[mBEEF] HfH2Se2(010) surface (C2/m, no. 12), 11.4 Å thin film: valence band maximum below the vacuum level = 6.1 eV
[PBEsol+D3] Mg2Cd2ZnS5(010) surface (Cm, no. 8), 8.0 Å thin film: valence band maximum below the vacuum level = 6.1 eV
[HSE03] KScSeTe(11-20) surface (R3m, no. 160), 8.2 Å thin film: valence band maximum below the vacuum level = 4.8 eV
[OFR2] RbKCl2 (Fm-3m), (110) surface, 5.4 Å film: valence band maximum below the vacuum level = 5.5 eV
[BEEF-vdW] Al4P2AsSb(11-20) surface (P3m1, no. 156), 10.0 Å thin film: valence band maximum below the vacuum level = 5.2 eV
[rVV10] UO2F2 (R-3m, no. 166), free-standing 2D crystal, 2 ML: valence band maximum below the vacuum level = 9.0 eV
[r2SCAN meta-GGA] HfGeO4(010) surface (Cmmm, no. 65), 9.9 Å thin film: valence band maximum below the vacuum level = 7.3 eV
[HSE06+D3] Sb2STe2 (Pm), sheet, 2 layers (remark: doubtful): valence band maximum below the vacuum level = 5.5 eV
[HSE06 hybrid DFT] Tl2MnSiSe4 (I-42m), (100) surface, 7.9 Å film (remark: not the ground state): valence band maximum below the vacuum level = 6.1 eV
[r2SCAN meta-GGA] BaCuAs (P213), (001) surface, 6.6 Å film: valence band maximum below the vacuum level = 2.7 eV
[r2SCAN meta-GGA] Hf2SSe3, free-standing 2D crystal: valence band maximum below the vacuum level = 6.0 eV
[rev-vdW-DF2] InGaNAs (Cm), (010) surface, 7.4 Å film: valence band maximum below the vacuum level = 4.7 eV
[r2SCAN meta-GGA] W2Mo3Se10, free-standing 2D crystal: valence band maximum below the vacuum level = 5.5 eV
[DFT-LDA] In2HfCl2Br4(110) surface (C2/m, no. 12), 11.7 Å thin film: valence band maximum below the vacuum level = 6.6 eV
[r2SCAN meta-GGA] GeAsSe, P substituting for As in a sheet, 1 in 12: valence band maximum below the vacuum level = 4.9 eV
[HISS+SOC] SrLaAuSTe2(010) surface (Cmcm, no. 63), 14.4 Å thin film: valence band maximum below the vacuum level = 4.1 eV
[r2SCAN meta-GGA] Hf3Ti2S4Se6, free-standing 2D crystal: valence band maximum below the vacuum level = 5.9 eV
[DFT (PBEsol)] monoclinic CsSnCl3(001) surface, 23.0 Å thin film: valence band maximum below the vacuum level = 5.8 eV [lab value: CsSnCl3 (Pm-3m): ionisation energy 6.44 eV (film, UPS aligned with DFT DOS)]
[r2SCAN meta-GGA] YInSe2(11-20) surface (R3m, no. 160), 4.0 Å thin film: valence band maximum below the vacuum level = 5.5 eV
[DFT (PBEsol)] SrPdF6(11-20) surface (R-3m, no. 166), 7.3 Å thin film: valence band maximum below the vacuum level = 8.5 eV
[DFT (PBEsol)] SrIn2P2(11-20) surface (R-3m, no. 166), 4.1 Å thin film: valence band maximum below the vacuum level = 3.8 eV
[DFT (PBEsol)] Ga3As2Sb(10-10) surface (P31m, no. 157), 18.5 Å thin film: valence band maximum below the vacuum level = 4.6 eV
[r2SCAN meta-GGA] Al3As2Sb(10-10) surface (P63mc, no. 186), 3.6 Å thin film: valence band maximum below the vacuum level = 5.3 eV
[SG4] In4NP2As(010) surface (Cm, no. 8), 10.1 Å thin film: valence band maximum below the vacuum level = 4.9 eV
[HSEsol] Al2PSb(11-20) surface (R3m, no. 160), 4.1 Å thin film: valence band maximum below the vacuum level = 6.0 eV
[HSE06 hybrid DFT] MgIn4Ga4(001) surface (I4/mmm, no. 139), 4.7 Å thin film: valence band maximum below the vacuum level = 4.4 eV
[DFT (PBEsol)] Sn5SSe4(100) surface (C2/m, no. 12), 12.1 Å thin film (remark: doubtful: the cells may differ in a second way, such as a distortion that only some of them made, so their differences needn't come from the stated change): valence band maximum below the vacuum level = 4.8 eV
[DFT (PBEsol)] Sr4PbS5(110) surface (I4/m, no. 87), 20.0 Å thin film: valence band maximum below the vacuum level = 4.0 eV
[r2SCAN meta-GGA] Hf3TiS5Se3, neutral selenium vacancy (site 1 of 3) in a sheet, 36 atoms/cell: valence band maximum below the vacuum level = 5.4 eV
[DFT (PBEsol)] orthorhombic AgInSe2(010) surface, 8.5 Å thin film: valence band maximum below the vacuum level = 5.5 eV
[PBE0@PBE] Ga3AlN4 (Cm), (010) surface, 7.9 Å film: valence band maximum below the vacuum level = 7.0 eV
[r2SCAN+D4] Mg3BN3(0001) surface (P63/m, no. 176), 4.5 Å thin film: valence band maximum below the vacuum level = 5.0 eV